MgHgSn2Sb4 (space group I-4) / PET-OMAD-S (machine-learned potential) / elastic constant C44: 25.25 GPa / ν_H: 0.306 / polycrystalline longitudinal sound velocity: 3.445 km/s / shear sound speed (polycrystalline): 1.820 km/s / Debye temperature Θ_D from the average sound velocity: 186.6 K
Ni9ZnSn2 (space group P4/mmm) / PET-OMat-S (machine-learned potential) / elastic constant C44: 97.60 GPa / ν_H: 0.317 / polycrystalline longitudinal sound velocity: 5.302 km/s / shear sound speed (polycrystalline): 2.747 km/s / Debye temperature Θ_D from the average sound velocity: 395.5 K
KBaP (space group F-43m) / DFT-LDA / elastic constant C44: 9.11 GPa / ν_H: 0.329 / polycrystalline longitudinal sound velocity: 3.836 km/s / shear sound speed (polycrystalline): 1.938 km/s / Debye temperature Θ_D from the average sound velocity: 199.3 K
Ni3Fe (space group I4/mmm), on the lattice of Ni3Sn / PET-OMat-S (machine-learned potential) / elastic constant C44: 81.53 GPa / ν_H: 0.250 / polycrystalline longitudinal sound velocity: 4.649 km/s / shear sound speed (polycrystalline): 2.683 km/s / Debye temperature Θ_D from the average sound velocity: 378.0 K [measured: unstrained Ni3Fe (phase not stated): Debye temperature = 400 K (calorimetric, approximate value, specific heat)]
In2GaN3 (space group P-4m2) / DFT (PBEsol) / elastic constant C44: 92.34 GPa / ν_H: 0.311 / H_V (empirical estimate): 9.751 GPa / polycrystalline longitudinal sound velocity: 5.912 km/s / shear sound speed (polycrystalline): 3.095 km/s / Debye temperature Θ_D from the average sound velocity: 427.5 K
Ga2TeSe (space group P6_3mc) / PET-OMat-S+D3(BJ) (machine-learned potential) / elastic constant C44: 8.18 GPa / ν_H: 0.255
Ti2Al3Co3 (space group R-3m) / DFT (PBEsol) / elastic constant C44: 81.36 GPa / ν_H: 0.254 / polycrystalline longitudinal sound velocity: 7.034 km/s / shear sound speed (polycrystalline): 4.040 km/s / Debye temperature Θ_D from the average sound velocity: 568.1 K
PbTeWO6 (space group P3) / PET-OMat-S (machine-learned potential) / elastic constant C44: 19.17 GPa / ν_H: 0.260 / polycrystalline longitudinal sound velocity: 3.287 km/s / shear sound speed (polycrystalline): 1.872 km/s / Debye temperature Θ_D from the average sound velocity: 245.2 K
AlW8 (space group I4/mmm) / EAM (force field) / elastic constant C44: 131.6 GPa / ν_H: 0.283 / polycrystalline longitudinal sound velocity: 4.957 km/s / shear sound speed (polycrystalline): 2.727 km/s / Debye temperature Θ_D from the average sound velocity: 358.3 K
FeCo2Si (space group P4/mmm) / SevenNet-0 (machine-learned potential) (remark: doubtful: it relaxed to a cell whose proportions differ from the given one's by over 8%) / elastic constant C44: 135.8 GPa / ν_H: 0.329 / polycrystalline longitudinal sound velocity: 6.251 km/s / shear sound speed (polycrystalline): 3.159 km/s / Debye temperature Θ_D from the average sound velocity: 476.5 K
MgSnBi2 (space group I-42d) / PET-OMAD-S (machine-learned potential) / elastic constant C44: 16.26 GPa / ν_H: 0.336 / polycrystalline longitudinal sound velocity: 2.844 km/s / shear sound speed (polycrystalline): 1.415 km/s / Debye temperature Θ_D from the average sound velocity: 141.4 K
Ba2RuN2 (space group I4/mmm) / r2SCAN meta-GGA (remark: doubtful: differences from other cells or methods may come from unequal k-meshes, smearings or other settings) / elastic constant C44: 17.16 GPa
CoPt12Rh3 (space group P4/mmm) / MACE-MPA-0 (machine-learned potential) / elastic constant C44: 98.56 GPa / ν_H: 0.357 / polycrystalline longitudinal sound velocity: 4.372 km/s / shear sound speed (polycrystalline): 2.060 km/s / Debye temperature Θ_D from the average sound velocity: 278.8 K
MnGeO3 (space group R32) / r2SCAN meta-GGA (remark: not the ground state) / elastic constant C44: 72.97 GPa / maximum atom-resolved spin moment: 4.269 Bohr magnetons / ν_H: 0.333 / polycrystalline longitudinal sound velocity: 7.259 km/s / shear sound speed (polycrystalline): 3.636 km/s / Debye temperature Θ_D from the average sound velocity: 557.6 K [measured: MnGeO3 (ilmenite structure, R-3): longitudinal speed of sound = 6.96 km/s (polycrystal), transverse speed of sound = 3.61 km/s (polycrystal); MnGeO3 (orthopyroxene (enstatite type), Pbca): ordered moment = 4.37 μB (for Mn, 1.1 K, first Mn sublattice, neutron diffraction), Debye temperature = 230 K (calorimetric, from heat capacity between 15.6 and 29 K)]
HgCd3Se2Te2 (space group P3m1) / r2SCAN meta-GGA / elastic constant C44: 11.67 GPa / ν_H: 0.361 / polycrystalline longitudinal sound velocity: 3.214 km/s / shear sound speed (polycrystalline): 1.501 km/s / Debye temperature Θ_D from the average sound velocity: 158.3 K
Hf3Si3N8 (space group R3) / PET-OMat-S (machine-learned potential) / elastic constant C44: 86.27 GPa / ν_H: 0.291 / polycrystalline longitudinal sound velocity: 6.037 km/s / shear sound speed (polycrystalline): 3.275 km/s / Debye temperature Θ_D from the average sound velocity: 477.3 K
MnPd2Pt9 (space group P4/mmm) / MACE-MPA-0 (machine-learned potential) / elastic constant C44: 86.71 GPa / ν_H: 0.365 / polycrystalline longitudinal sound velocity: 4.198 km/s / shear sound speed (polycrystalline): 1.934 km/s / Debye temperature Θ_D from the average sound velocity: 260.6 K
CsNa2Sb (space group Fm-3m) / DFT (PBEsol) / elastic constant C44: 7.40 GPa / ν_H: 0.283 / polycrystalline longitudinal sound velocity: 2.870 km/s / shear sound speed (polycrystalline): 1.580 km/s / Debye temperature Θ_D from the average sound velocity: 165.3 K
CsRb2ReO4 (space group I-42m) / MACE-MPA-0 (machine-learned potential) / elastic constant C44: 5.46 GPa / ν_H: 0.365 / polycrystalline longitudinal sound velocity: 2.928 km/s / shear sound speed (polycrystalline): 1.350 km/s / Debye temperature Θ_D from the average sound velocity: 160.9 K
body-centered cubic tungsten / vdW-DF2 / elastic constant C44: 126.1 GPa / ν_H: 0.292 / polycrystalline longitudinal sound velocity: 4.969 km/s / shear sound speed (polycrystalline): 2.695 km/s / Debye temperature Θ_D from the average sound velocity: 347.5 K [measured: C44 = 161 GPa (single crystal, 293 K), Poisson's ratio = 0.28 (bcc), longitudinal speed of sound = 5410 m/s (polycrystal, drawn), transverse speed of sound = 2.89 km/s (polycrystal, 295 K), Debye temperature = 388 K (calorimetric)]
Ti4InN3 (space group P6_3/mmc) / DFT (PBEsol) / elastic constant C44: 140.6 GPa / ν_H: 0.218 / polycrystalline longitudinal sound velocity: 7.917 km/s / shear sound speed (polycrystalline): 4.753 km/s / Debye temperature Θ_D from the average sound velocity: 691.9 K
TaRu3 (space group Pm-3m) / PBEsol+SOC / elastic constant C44: 190.0 GPa / ν_H: 0.293 / polycrystalline longitudinal sound velocity: 5.966 km/s / shear sound speed (polycrystalline): 3.227 km/s / Debye temperature Θ_D from the average sound velocity: 441.6 K
MgCoNi2B (space group P4/mmm) / DFT-LDA / elastic constant C44: 74.43 GPa / ν_H: 0.294 / polycrystalline longitudinal sound velocity: 6.858 km/s / shear sound speed (polycrystalline): 3.703 km/s / Debye temperature Θ_D from the average sound velocity: 559.4 K
Ga5AlN3As3 (space group P3m1) / SevenNet-0 (machine-learned potential) / elastic constant C44: 24.13 GPa / ν_H: 0.358 / H_V (empirical estimate): 2.715 GPa / polycrystalline longitudinal sound velocity: 4.001 km/s / shear sound speed (polycrystalline): 1.881 km/s / Debye temperature Θ_D from the average sound velocity: 242.8 K
Pt4AuZn3 (space group I4/mmm) / SevenNet-l3i5 (machine-learned potential) / elastic constant C44: 49.17 GPa / ν_H: 0.397 / polycrystalline longitudinal sound velocity: 3.942 km/s / shear sound speed (polycrystalline): 1.628 km/s / Debye temperature Θ_D from the average sound velocity: 221.5 K
Co7Pb (space group I4/mmm) / MACE-MPA-0 (machine-learned potential) / elastic constant C44: 76.91 GPa / ν_H: 0.335 / polycrystalline longitudinal sound velocity: 4.999 km/s / shear sound speed (polycrystalline): 2.492 km/s / Debye temperature Θ_D from the average sound velocity: 358.4 K
C13P2 (space group R-3m) / PET-MAD-S 1.6 (machine-learned potential) / elastic constant C44: 214.5 GPa / ν_H: 0.184 / polycrystalline longitudinal sound velocity: 14.69 km/s / shear sound speed (polycrystalline): 9.140 km/s / Debye temperature Θ_D from the average sound velocity: 1562 K
YInOSe2 (space group P4/nmm) / MACE-MPA-0 (machine-learned potential) / elastic constant C44: 26.52 GPa / ν_H: 0.301 / polycrystalline longitudinal sound velocity: 4.362 km/s / shear sound speed (polycrystalline): 2.329 km/s / Debye temperature Θ_D from the average sound velocity: 276.5 K
Ga7AsSb6 (space group I-4m2) / PET-OMAD-S (machine-learned potential) / elastic constant C44: 35.99 GPa / ν_H: 0.269 / H_V (empirical estimate): 4.122 GPa / polycrystalline longitudinal sound velocity: 3.943 km/s / shear sound speed (polycrystalline): 2.217 km/s / Debye temperature Θ_D from the average sound velocity: 242.9 K
Sc2NbMo3 (space group R-3m) / PET-MAD-S 1.6 (machine-learned potential) / elastic constant C44: 50.34 GPa / ν_H: 0.319 / polycrystalline longitudinal sound velocity: 5.604 km/s / shear sound speed (polycrystalline): 2.891 km/s / Debye temperature Θ_D from the average sound velocity: 363.4 K
Pb2BiI (space group R-3m) / DFT (PBEsol) / elastic constant C44: 27.32 GPa / ν_H: 0.281 / polycrystalline longitudinal sound velocity: 2.586 km/s / shear sound speed (polycrystalline): 1.427 km/s / Debye temperature Θ_D from the average sound velocity: 143.6 K
HgZn3S2Te2 (space group R3m) / PET-MAD-S 1.6 (machine-learned potential) / elastic constant C44: 20.74 GPa / ν_H: 0.313 / polycrystalline longitudinal sound velocity: 3.804 km/s / shear sound speed (polycrystalline): 1.986 km/s / Debye temperature Θ_D from the average sound velocity: 225.2 K